Crystal; Symmetry; Case; Method; Remark; Ionization potential (IP) [eV]; measured
MgSrO₂; Pnma, #62; (001) slab, 17.1-Å-thick slab; DFT (r2SCAN); -; 5.78; -
vacancy-ordered double perovskite SnCs₂Br₆; Fm-3m, #225; (111) slab, 6.2-Å-thick slab; DFT (PBEsol); -; 6.31; -
ZnHgSe₂; P3m1, #156; (11-20) slab, 6.2-Å-thick slab; DFT-LDA; -; 5.95; -
SnSiO4; Pmn21; (100) surface, 5.9 Å film; PBE0@PBE; -; 9.29; -
AlGaN₂; Pmc2₁, #26; (010) slab, 16.3-Å-thick slab; DFT (PBEsol); -; 5.90; -
zinc-blende MgSe; -; (110) slab, 6.3-Å-thick slab; HSE06@PBE; -; 6.60; -
2H-AlCuO₂; P6₃/mmc, #194; (11-20) slab, 5.7-Å-thick slab; WC; -; 5.02; -
MoSTe; Cm; sheet, 3 layers; DFT (r2SCAN); doubtful; 4.98; -
TiO₂; P3₂21, #154; (10-11) slab, 3.9-Å-thick slab; DFT (PBE); -; 7.44; TiO2 (phase not stated): ionisation energy = 7.3 eV
Al₂PAs; R3m, #160; (11-20) slab, 7.9-Å-thick slab; DFT (PBE); -; 5.53; -
BN; Fmm2, #42; free-standing 2D crystal, 3-layer; DFT-LDA; -; 6.01; -
Ta2O5; -; (010) film, about 13 Å thick; DFT (PBEsol); -; 5.63; -
HgZnTe2; R3m; (11-20) surface, 8.8 Å film; DFT (PBE); -; 4.96; -
ilmenite BiNaO₃; -; (11-20) slab, 5.6-Å-thick slab; r2SCAN+rVV10; -; 6.89; -
Hf₃S₄Se₂; -; free-standing 2D crystal; DFT (PBE); -; 5.97; -
ThTe3; P21/m; sheet, 2 layers; DFT-LDA; -; 5.71; -
chalcopyrite AlAgSe₂; -; (110) slab, 8.4-Å-thick slab; DFT (PBEsol); -; 5.78; -
LiAlH4; P-43m; (110) surface, 14.2 Å film; DFT (PBEsol); -; 6.73; -
beta-Ga₂O₃; C2/m, #12; (100) slab, 18.2-Å-thick slab; revPBE+D3(BJ); -; 7.01; -
MoSSe; Pm; sheet, 1 layer; HSE06@PBE; doubtful; 6.13; -
zinc-blende SiGe; F-43m, #216; (110) slab, d_slab = 4.0 Å, hydrogen termination; DFT (PBE); -; 5.02; -
In₂SeS; P3m1, #156; free-standing 2D crystal, 3-layer; HSE06@PBE; doubtful; 6.22; -
YCaAsS; P4/mmm, #123; (110) slab, 11.4-Å-thick slab; DFT (PBEsol); -; 3.99; -
3R-WS2; R3m; sheet, 2 layers; PBE+D3(BJ); doubtful; 5.19; WS2 (R3m): ionisation energy = 5.74 eV (film, 1 layer)